compound	symmetry	method	volume [Å³/atom]	lab value
Hg15Cd16MnO16Se16	#1	r2SCAN meta-GGA	21	-
SrAl2Te4	#125	r2SCAN+rVV10	33	-
RbK2GdV2O8	P-3m1	r2SCAN+U	17	volume 17.03 Å³/atom (diffraction)
AuZn15Sn16Sb32	P-4	DFT (PBEsol)	31	-
AgAuS2	C2/m	vdW-DF3-opt2	20	-
Y2PS	#141	r2SCAN+rVV10	22	-
Sr4Nb2O9	#176	r2SCAN meta-GGA	16	-
Hf7Ge(CN2)16	#5	r2SCANh	16	-